Formula & Symmetry & Case & Functional & Remark & Result & expt. \\
\hline
TbCrO3 & Pnma & - & r2SCAN+U & - & ΔH$_f$ -3.25 eV atom⁻¹ & - \\
Ge$_7$Se$_{12}$F$_4$ & P$\bar{4}$ & - & r2SCAN+rVV10 & - & magnetic moment 0.00 μB/atom & - \\
AgCu$_2$Na$_2$KAs$_2$ & C2/m & neutral vacant silver site (Va$_{\mathrm{Ag}}$), μ_Ag at the Ag-rich limit & r2SCAN & - & ΔE$_f$ 0.93 eV & - \\
rock salt CaO & Fm$\bar{3}$m & - & G0W0 with the Bethe-Salpeter equation (from r2SCAN) & - & energy of the lowest-lying direct excitonic state at the G₀W₀+BSE level 6.37 eV; calculated electron–hole binding energy counted in the optical gap E$_{opt}$ 0.53 eV & - \\
Ga$_2$Nb$_2$GeSi & Amm2 & - & r2SCAN & - & average volume per atom 15.8 Å^3/atom & - \\
rock salt PbTe & - & - & HSE06 & - & calculated minimum direct band gap 1.20 eV; calculated fundamental gap including spin–orbit effects 0.25 eV & smallest direct gap = 0.32 eV (rocksalt, 300 K, direct), band gap = 0.3 eV (298 K) \\
CaWO4 & I41/a & - & SCAN & - & ΔH$_f$ -2.88 eV atom⁻¹ & formation enthalpy = -1684 kJ/mol (scheelite, 298 K) \\
Sc4CO3 & Pm-3m & - & r2SCAN & - & magnetic moment 0.00 μB/atom & - \\
Al$_3$Sr$_2$O$_6$ & I$\bar{4}$3m & - & HSE06 & - & calculated band gap 1.05 eV & - \\
Bi$_2$Ba$_2$O$_5$ & P2$_1$/c & - & HSE06 & - & calculated minimum direct band gap 3.00 eV; calculated fundamental gap including spin–orbit effects 2.81 eV & - \\
AgVF6 & C2/m & compare: structure & PBEsol & - & GGA-PBEsol atomic volume 15.90 Å^3/atom; PBEsol formation energy -2.320 eV atom⁻¹ & - \\
NaTh2Ga2Ge2N2 & P-3m1 & - & r2SCAN+rVV10 & - & shear elastic modulus 43 GPa; modulus of elasticity 105 GPa & - \\
RbAsN2 & Cmce & - & r2SCAN & - & D$_{calc}$ 4.48 g/cc; energy relative to the most stable decomposition products 306 meV/atom; atomisation energy per atom 3.29 eV atom⁻¹ & - \\
δ-SnAu & P6$_3$/mmc & - & r2SCAN+rVV10 & - & calculated band gap 0.00 eV & band gap = 0 eV (B8_1, a metal, no gap) \\
Mg$_{24}$Cs$_2$Te$_{25}$ & I$\bar{4}$m2 & - & r2SCAN+rVV10 & - & average volume per atom 34.0 Å^3/atom & - \\
Ti$_3$Mg$_5$Li$_2$O$_5$N$_3$F$_2$ & P4mm & (001) surface & r2SCAN & on the first side of (001), next to Li & H$_2$ dissociation barrier starting from the gas-phase molecule at the r2SCAN level 2.98 eV; r2SCAN dissociative adsorption energy of H$_2$ (adjacent fragments) 2.51 eV; TS energy for H$_2$ bond scission calculated with the r2SCAN meta-GGA 2.98 eV & - \\
In$_2$CdGeP$_4$ & Pmn2$_1$ & - & r2SCAN+rVV10 & - & D$_{calc}$ 4.69 g/cc; energy relative to the most stable decomposition products 7 meV/atom; atomisation energy per atom 3.36 eV atom⁻¹ & - \\
CuLiSiS$_3$ & P2$_1$ & - & r2SCAN+rVV10 & - & compression modulus 61 GPa & - \\
CuYBaTe$_2$Se & Cmcm & - & r2SCAN+rVV10 & - & ΔH$_f$ -1.61 eV atom⁻¹ & - \\
Ni2Rh3Pt10Ag3 & P-3m1 & - & r2SCAN & - & magnetic moment 0.29 μB/atom & - \\
Pt$_2$NiMg & P4/mmm & - & r2SCAN & - & calculated band gap 0.00 eV & - \\
In3GaBi4 & P-43m & - & r2SCAN+rVV10 & - & shear elastic modulus 8 GPa; modulus of elasticity 21 GPa & - \\
VMgLiO$_4$ & I$\bar{4}$ & neutral vacant oxygen site (Va$_{\mathrm{O}}$), μ_O at the O-rich limit & r2SCAN+U & - & ΔE$_f$ 5.38 eV & - \\
Zn$_3$AuCu$_2$ & Immm & (132) surface & the study of adsorption in HSE06 (starting from r2SCAN's structures) & - & E$_{ads}$(H) from HSE06 -0.12 eV; adsorption energy E$_{ads}$ of CO calculated with the HSE06 hybrid functional -0.31 eV; atomic hydrogen adsorption energy minus CO adsorption energy with the HSE06 hybrid functional 0.19 eV & - \\
V$_{16}$PtAg$_8$Ca$_3$O$_{48}$ & P4 & (110) surface & r2SCAN & perhaps lowered by a distortion & surface formation energy 0.96 J m⁻² & - \\
VCuTl$_2$Se$_4$ & C2 & - & r2SCAN+rVV10 & - & ΔH$_f$ -0.59 eV atom⁻¹ & - \\
Sn2TeSe & R3m & - & r2SCAN+rVV10 & - & average volume per atom 29.4 Å^3/atom & - \\
Tc$_2$Mo$_2$C$_3$ & P6$_3$/mmc & - & PBEsol & - & calculated band gap 0.00 eV & - \\
In$_2$ZnCu$_2$S$_5$ & Cm & - & HSE06 & - & calculated band gap 1.19 eV & - \\
Cd$_{11}$Si$_4$O$_{18}$F$_2$ & P4mm & - & the study of doping limits (r2SCAN, against HSE06's band edges) & - & n-type dopability limit below the conduction-band minimum (CBM) -0.49 eV & - \\
spinel Cr$_2$CdSe$_4$ & - & - & HSE06 & - & calculated minimum direct band gap 1.64 eV; calculated fundamental gap including spin–orbit effects 1.12 eV & band gap = 1.3 eV (300 K), band gap = 1.16 eV (20 K) \\
GaBiSe$_3$ & Ama2 & - & HSE06 & - & calculated band gap 1.85 eV & - \\